Computed values

Within r²SCAN, Ag6 Au8 Pt1 [R-3] is found to have a cell length a of 7.238 Å and a lattice constant c of 17.52 Å.
Within r2SCAN0, tellurium-site arsenic (site 1 of 4) in Cd10 S1 Se5 Te4 [P1] (1 out of 8) (remark: doubtful: a missing or small moment may come from starting with too little spin, or none) is found to have a calculated largest eigenvalue gap in the neighborhood of the Fermi level of 1.013 eV, a total spin moment per cell of 0.000 μ_B and a largest on-site spin moment of 0.000 μ_B.
The (0001) surface of Au6GeBi2 [P-3m1] (5.8 Å film) was studied in LDA (remark: doubtful), where its DOS within ~0.2 eV of EF equals 0.354 states/eV per atom.
Within rSCAN, titanium-site silver in titanium dioxide-II (25% Ag-doped) is found to have a total spin moment per cell of 0.941 μ_B and a largest on-site spin moment of 0.306 μ_B.
Al7 Ni1 Ru6 [R-3] was studied in HSE03, where its DOS within ~0.4 eV of EF equals 0.410 states/eV per atom.
Selenium-site tellurium in Cd3 Hg1 S3 Se1 [Amm2] (1 out of 4) was studied in CAM-B3LYP, where its calculated largest eigenvalue gap in the neighborhood of the Fermi level equals 3.642 eV and its calculated HOMO-LUMO gap equals 3.642 eV.
Ag2 Pt1 Y1 [I4/mmm] was studied in HSE06, where its calculated electronic band gap equals 0.00 eV.
Rh2 Sr1 [P6_3/mmc] was studied in SCAN+rVV10, where its DOS within ~0.4 eV of EF equals 0.921 states/eV per atom.
Li4PtO4 [I4/m] was studied in LDA (remark: doubtful: it includes the strain energy of another functional's geometry), where its E_form equals -1.72 eV/atom.
Within MS1, Ga1 Hf1 Ti1 Zn1 [I-4m2] is found to have a DOS within ~0.4 eV of EF of 0.724 states/eV per atom.
The (001) surface of NpS [Fm-3m] (8.1 Å film) was studied in GGA-PBEsol, where its γ_surf equals 1.08 J m-2.
Within r²SCAN, Sc6Zn6SnSi2 [C2/m] is found to have an average distance from Sn to its 2 nearest neighbors of 2.712 Å and an average distance from Si to its 2 nearest neighbors of 2.630 Å.
Br2 H1 K1 [P6_3/mmc] was studied in GGA-PBEsol, where its V/N equals 35.8 Å³ per atom.
Within rev-vdW-DF2, Se8 Sn1 Ta1 Ti2 [P3m1] (remark: doubtful: it includes the strain energy of another functional's geometry) is found to have an E_form of -0.81 eV/atom.
The (010) face of Hg1 S1 Se2 Zn2 [Cm] (4.0 Å slab) was studied in r²SCAN, where its γ_surf equals 0.28 J m-2.
The (100) surface of CdZn4SeTe4 [Imm2] (6.4 Å film) was studied in r²SCAN, where its conduction band minimum below the vacuum level equals 3.51 eV.
WMo15 [Cmmm] was studied in r²SCAN, where its cell length a equals 6.308 Å, its unit cell dimension b equals 8.919 Å and its lattice constant c equals 8.916 Å.
Br substituting for Se (site 1 of 5) in Hf3ZrS3Se5 [P1] (1 in 10) was studied in B3LYP (remark: doubtful), where its total spin moment per cell equals 0.499 μ_B and its largest on-site spin moment equals 0.088 μ_B.
Within rVV10, Ru1 Sc6 Te2 [P31m] is found to have a DOS within ~0.4 eV of EF of 0.989 states/eV per atom.
Magnesium-site lead in magnesium acetylide (MgC2) [P4_2/mnm] (1 out of 16) was studied in LDA, where its calculated largest eigenvalue gap in the neighborhood of the Fermi level equals 1.308 eV and its calculated HOMO-LUMO gap equals 1.308 eV.
The (11-20) face of Br1 Eu2 H3 [P-3m1] (7.9 Å slab) was studied in GGA-PBEsol, where its largest on-site spin moment equals 6.660 μ_B.
Within vdW-DF-cx, Fe8 V4 Y1 [I4/mmm] is found to have a DOS within ~0.4 eV of EF of 1.173 states/eV per atom, a spin polarization P close to the Fermi level of -4.94 % and a largest on-site spin moment of 1.245 μ_B.
A neutral niobium-on-germanium antisite (next to 8 Ge, 2 Nb, 1 Si and 3 Ti) in Ge5 Nb1 Si3 Ti3 [P2] (36-atom cell, chemical potentials of the pure elements) was studied in GGA-PBEsol, where its ΔEf equals 1.55 eV.
altaite (lead telluride) was studied in r²SCAN, where its cell length a equals 6.534 Å. Experiment gives it a = 6.46 Å (single crystal, 300 K).
Within PET-OMAD-S (machine-learned potential), Al1 Bi1 Ge1 Sr2 [P2_1/m] is found to have a V/N of 31.8 Å³ per atom.
Within r²SCAN, In5 Te4 Tl3 [P3m1] is found to have a ρ_calc of 7.012 g/cm³, a mean nearest-neighbour distance of 3.133 Å, a cell length a of 9.335 Å, a lattice constant c of 5.327 Å, an average distance from In to its 6 nearest neighbors of 3.205 Å and an average distance from Tl to its 6 nearest neighbors of 3.327 Å.
Within HSE12, K2LaO6At [Fm-3m] (remark: doubtful: the result may have an error that comes from the set-up or the analysis) is found to have a calculated largest eigenvalue gap in the neighborhood of the Fermi level of 3.825 eV.
thortveitite (scandium disilicate) was studied in SevenNet-l3i5 (machine-learned potential), where its GH equals 69.77 GPa, its aggregate Young's modulus Y (VRH) equals 182.8 GPa, its Poisson's ratio νH in the Hill approximation equals 0.310, its longitudinal sound velocity vl (polycrystalline) equals 8.765 km s⁻¹, its transverse elastic wave velocity in the polycrystal equals 4.602 km s⁻¹ and its Debye temperature ΘD from the average sound velocity equals 672.6 K. Measurements on Sc2Si2O7 (C2/m) find a Young's modulus of 229 GPa (beta (type C), ceramic, 300 K, nanoindentation).
The (10-10) face of Al3 Ru1 Sc3 Sn2 [P-62m] (18.0 Å slab) was studied in r²SCAN, where its vacuum work function equals 3.59 eV.
Within PET-OMAD-S (machine-learned potential), phosphorus-site arsenic (site 2 of 2) in zirconium monophosphide (ZrP) [R3m] (1 out of 14) is found to have a ΔE_sub of 0.73 eV.
The (100) surface of Pb3Sn2Se5 [Immm] (8.5 Å film) was studied in HSE06, where its mean nearest-neighbour distance equals 2.785 Å, its height difference between the highest and lowest nuclei in the film equals 6.690 Å and its minimum interatomic distance equals 2.723 Å.
Within r²SCAN, the (110) face of Cu3 Sb1 Te4 [Pmn2_1] (11.1 Å slab) is found to have a γ_surf of 0.28 J m-2.